{"compound": "orthorhombic Cs2SbF5", "space_group": "Cmcm", "method": "TPSSh", "calculated band gap [eV]": 5.8}
{"compound": "triclinic LiC2HO2", "space_group": "P-1", "system": "uniaxial strain ε = +3% along [100]", "method": "HSE06 hybrid DFT", "remark": "doubtful: the step to a band edge, which was taken from another method's bands, may not hold here", "calculated band gap [eV]": 4.6}
{"compound": "Sr5MgS6", "space_group": "C2/m", "method": "HSE06 hybrid DFT", "calculated band gap [eV]": 3.5}
{"compound": "tetragonal Rb2Ca2H4ClF", "space_group": "I4/mmm", "method": "r²SCAN+SOC", "calculated band gap [eV]": 3.5}
{"compound": "orthorhombic SrPb2Te3", "space_group": "Immm", "method": "DD-PBE0", "calculated band gap [eV]": 1.6}
{"compound": "monoclinic Al4Se3S2", "space_group": "C2/m", "method": "r²SCAN+SOC", "calculated band gap [eV]": 0.0}
{"compound": "rhombohedral Al2PSb", "space_group": "R3m", "method": "GW (G0W0@r²SCAN)", "calculated band gap [eV]": 1.0}
{"compound": "orthorhombic Ti3Au", "space_group": "Cmcm", "method": "r²SCAN+SOC", "calculated band gap [eV]": 0.0, "observed": "Ti3Au (A15, Pm-3n): band gap = 0 eV (a metal, no gap)"}
{"compound": "MoP", "space_group": "P-6m2", "method": "PBEsol+DMFT", "calculated band gap [eV]": 0.0, "observed": "band gap = 0 eV (a metal, no gap)"}
{"compound": "tetragonal Ti2Pt2TlSb", "space_group": "I-42d", "method": "DD-RSH-CAM", "calculated band gap [eV]": 0.9}
{"compound": "tetragonal YPd2Ge2", "space_group": "I4/mmm", "method": "GAM", "calculated band gap [eV]": 0.0}
{"compound": "In3Ga2P3Bi2", "space_group": "R3m", "method": "DFT (PBEsol)", "calculated band gap [eV]": 0.0}